cubic trimanganese silicide (Mn3Si) [Pm-3n, no. 223] | GGA-PBEsol | lattice parameter a: 4.395 Å | density: 7.548 g cm⁻³ | mean nearest-neighbour distance: 2.262 Å | shortest Mn–neighbor distance in the first coordination shell: 2.197 Å | largest Mn–ligand distance in the first coordination shell: 2.691 Å; vs measured: Mn3Si (low temperature form, Fm-3m): density 6.71 g/cm³ (pycnometry)
trigonal TiSnTaS6 [P3m1, no. 156], uniaxial strain ∥ [11-20]: +0.5% | r²SCAN+D3(BJ) | avg. transverse strain εT: -0.108 %
orthorhombic HfCuGa2 [Cmcm, no. 63] | HSE12 | density of states N(E) averaged over approximately EF ± 0.2 eV: 0.327 states/eV per atom
orthorhombic PtPdNi5 [Imm2, no. 44] | EAM (force field) (remark: without LO-TO splitting) | highest optical phonon frequency at Γ: 292 1/cm
tetragonal CoAu5 [P4/mmm, no. 123], -0.75% (001) biaxial strain | GGA-PBEsol | density of states N(E) averaged over approximately EF ± 0.2 eV: 0.716 states/eV per atom | electron spin polarization in an energy window around EF: -64.56 % | largest atomic spin magnetic moment: 1.791 μ_B | magnetocrystalline anisotropy K per atom (K > 0 for an easy axis): 0.056 meV atom⁻¹ | MAE per unit volume (positive for easy-axis anisotropy): 0.562 MJ/m³ | orbital moment m_orb of the most strongly magnetic element: 0.060 μ_B
triclinic C9H3BCl4F2N2 [P-1, no. 2], at 1.5 gigapascals | rVV10 | mean atomic volume: 12.3 Å3/atom; vs measured: C9H3BCl4F2N2 (P-1) at ambient pressure: volume 13.74 Å³/atom (90 K, diffraction)
monoclinic Y2ScInN4 [C2/m, no. 12] | GGA-PBEsol | calculated lowest direct bandgap: 1.373 eV
orthorhombic Au6Sn2Bi3Sb [Amm2, no. 38] | vdW-DF2 | density of states N(E) averaged over approximately EF ± 0.4 eV: 0.432 states/eV per atom